GGA-PBEsol gives orthorhombic Ni3Pd3Fe2 [Pmmm, no. 47] ((001) biaxial strain, ε_∥ = -3%, ε_⊥ = 0) an average nearest-neighbour interatomic distance of 2.500 Å, a min. Fe–1NN distance of 2.488 Å and a maximum first-shell bond length around iron of 2.626 Å.
SevenNet-l3i5 (machine-learned potential) predicts that tetragonal Pd4MnSc5 [P4/mmm, no. 123] has a c44 of 26.18 GPa, a ν_VRH of 0.399, a longitudinal acoustic velocity (polycrystalline average) of 4.596 km s⁻¹, a v_t (polycrystal) of 1.887 km s⁻¹ and a Debye temperature Θ_D from the average sound velocity of 243.2 K.
r²SCAN predicts that monoclinic ordered W0.5Mo0.5PSb [Cm, no. 8] ((001) biaxial strain, ε = +2.4%) has an electronic DOS in a window of about ±0.2 eV centered on the Fermi energy of 0.215 states/eV per atom, an E_strain of 17.56 meV atom⁻¹ and an avg. in-plane stress (+ = tension) of 6.362 GPa.
When unstrained Si3N4 (amorphous) is measured, the band gap is 5.0 eV (approximate value). r2SCAN+rVV10 predicts that beta-Si3N4 (uniaxially strained by -1.6% along [0001]) has a calculated bandgap energy of 5.2 eV.
Measurements on unstrained C8H16N2O8S2 (P-1) find a volume of 9.32 Å³/atom (295 K, diffraction). HSE06+D3 predicts that C8H16N2O8S2 [P-1] (-1.5% uniaxial strain along [001]) has a volume per atom of 9 Å^3/atom.
r2SCAN+D3(BJ) gives orthorhombic C4H10N2O4 [Pccn, no. 56] ((010) biaxial strain, ε = +2%) an electron effective mass of 2.90 m0.
rev-vdW-DF2 predicts that trigonal TaMo2VSe8 [P3m1, no. 156] (uniaxially strained by +1.5% along [11-20]) has an electronic DOS in a window of about ±0.4 eV centered on the Fermi energy of 0.325 states/eV per atom, a near-E_F spin polarization of -10.59 %, a highest spin moment of any atom of 0.870 μB, an E_strain of 1.990 meV atom⁻¹ and a σ (uniaxial, tension positive) of 2.059 GPa.
GGA-PBEsol predicts that hexagonal NiCo5Rh4 [P-6m2, no. 187] has a unit cell dimension a of 2.587 Å, a lattice parameter c of 20.46 Å, a crystal density of 10.71 g/cc, an average nearest-neighbour interatomic distance of 2.479 Å, a min. Ni–1NN distance of 2.436 Å and a maximum first-shell bond length around nickel of 2.587 Å.
SCAN predicts that orthorhombic Cu4Ag3Pt [Pmm2, no. 25] ((100) biaxial strain, ε = +1.5%) has an electronic DOS in a window of about ±0.2 eV centered on the Fermi energy of 0.234 states/eV per atom.
r²SCAN gives tetragonal ZnAuY4 [P4/mmm, no. 123] a volume per atom of 27 Å^3/atom.
mBJ gives orthorhombic Mg3Sb2O8 [Cmce, no. 64] an electron effective mass of 0.48 m0.
Experimentally, unstrained CuLaO3 (R-3c) has a volume of 11.54 Å³/atom (diffraction). GGA-PBEsol gives rhombohedral CuLaO3 ((0001) biaxial strain, ε = -0.5%) a volume per atom of 11 Å^3/atom.
GGA-PBEsol predicts that triclinic Al5CoRh2W2 [P1, no. 1] (P1 configuration) has a volume per atom of 14 Å^3/atom.
PBEsol+DMFT gives 2H-NbS2 [P63/mmc] (+2% uniaxial strain along [11-20]) a largest paramagnetic-state d-shell local moment at long times of 0.243 μB, a highest instantaneous on-site magnetic moment of the d electrons of 1.692 μB and a quasiparticle mass enhancement of 1.180.
PET-OMAD-S (machine-learned potential) predicts that triclinic Na2BaGeSSe3 [P1, no. 1] has a formation energy per atom of -1.1 eV atom⁻¹.
GGA-PBEsol gives hexagonal MnTiAs [P-62m, no. 189] (120° magnetically ordered state) a net magnetic moment μ of 0.0 μ_B/atom.
r²SCAN predicts that rhombohedral Sr3Sb2O8 [R-3m, no. 166] ((0001) biaxial strain, ε = -2%) has an E_strain of 5.477 meV atom⁻¹ and an avg. in-plane stress (+ = tension) of -2.674 GPa.
GGA-PBEsol predicts that monoclinic Ga4CaO7 [C2/c, no. 15] (uniaxially strained by +1.5% along [010]) has an E_strain of 1.060 meV atom⁻¹ and a σ (uniaxial, tension positive) of 1.796 GPa.
r2SCAN+D3(BJ) gives monoclinic C4S6 [P21/c, no. 14] (remark: doubtful) an electron effective mass of 1.31 m0.
r²SCAN gives Mn5Fe [Cm] (+0.8% biaxial strain in the (100) plane) a volume per atom of 10 Å^3/atom.
r2SCAN+D3(BJ) predicts that trigonal VZr2S4Se2 [P3m1, no. 156] (at a pressure of 6 GPa) has a unit cell dimension a of 3.423 Å, a lattice parameter c of 17.67 Å, a crystal density of 4.812 g/cc, an average nearest-neighbour interatomic distance of 2.517 Å, a min. Zr–1NN distance of 2.523 Å and a maximum first-shell bond length around zirconium of 2.534 Å.
r2SCAN+rVV10 predicts that trigonal W2MoSe3Te3 [P3m1, no. 156] has a volume per atom of 23 Å^3/atom.
In the lab, CO2 (dry ice, Pa-3) at ambient pressure shows a density of 1560 kg/m³. HSE06+D3 gives rhombohedral CO2 [R-3c, no. 167] (at a pressure of 1 GPa) a unit cell dimension a of 9.737 Å, a lattice parameter c of 12.03 Å, a crystal density of 1.776 g/cc, an average nearest-neighbour interatomic distance of 1.162 Å, a min. C–1NN distance of 1.161 Å and a maximum first-shell bond length around carbon of 1.162 Å.
revTPSS gives tetragonal BeLiNaGeSe4 [I-4, no. 82] an electron effective mass of 0.68 m0.
r²SCAN predicts that tetragonal AlTaCo2 [P4/mmm, no. 123] (lattice parameters set to Ti2TaAl values) has a calculated bandgap energy of 0.0 eV.
r²SCAN gives hexagonal AuMgAs [P63/mmc, no. 194] (remark: doubtful) an electronic DOS in a window of about ±0.2 eV centered on the Fermi energy of 0.219 states/eV per atom.
GGA-PBEsol predicts that Heusler Fe2TiGe has a bulk elastic modulus of 236 GPa.
GGA-PBEsol gives tetragonal Cu3Ni4Fe [P4/mmm, no. 123] a net magnetic moment μ of 0.5 μ_B/atom.
HSE06 gives Cd3SbBr3 [Pm-3m] (-3.6% biaxial strain in the (111) plane, other dimensions held) an electronic DOS in a window of about ±0.2 eV centered on the Fermi energy of 0.078 states/eV per atom.
r²SCAN predicts that hexagonal Sn2AgNiU2 [P-6m2, no. 187] has a net magnetic moment μ of 1.0 μ_B/atom.
r²SCAN gives 2H delafossite CuYO2 ((0001) biaxial strain, ε_∥ = -4.5%, ε_⊥ = 0) (remark: doubtful) a hole effective mass (harmonic mean over directions) of 4.722 m0.
GGA-PBEsol predicts that hexagonal Al2ZnB6 [P6/mmm, no. 191] (remark: without LO-TO splitting) has a highest phonon wavenumber at q = 0 (without LO–TO splitting) of 950 1/cm.